Calculated properties

PBE run on GaSbSe3, sheet, +3% biaxial strain in its plane finished: vacuum work function = 4.30 eV
PBE run on Hf1 O6 Zr2 (Immm) finished: cell length a = 3.613 Å, lattice parameter b = 5.110 Å, c = 10.84 Å, ρ = 7.583 g/cm³, average nearest-neighbor distance ⟨d_NN⟩ = 2.209 Å
mBJ run on Al2 Bi1 Lu1 O6 (R3) finished: m_h* (harmonic average over directions) = 1.727 m_0
LDA run on Cu1 O1 Tl1 (Cmcm) finished: atomic volume = 16.4 A^3/atom
PBE run on rhombohedral lanthanum gallate, on the lattice of GdGaO3 finished: computed bandgap = 3.74 eV; vs measured: unstrained LaGaO3 (Pnma): band gap 4.4 eV
PET-MAD-S 1.6 (machine-learned potential) run on ordered Ag3Ga0.5Al0.5F6 (R-3m) finished: atomic volume = 13.9 A^3/atom
vdW-DF2 run on GeBi3GaTe7 (P3m1) (remark: doubtful: it includes the strain energy of another functional's geometry) finished: enthalpy of formation = -0.13 eV/atom
PBE run on Ca1 Cd2 Co9 (P4/mbm) finished: cell length a = 8.211 Å, c = 4.947 Å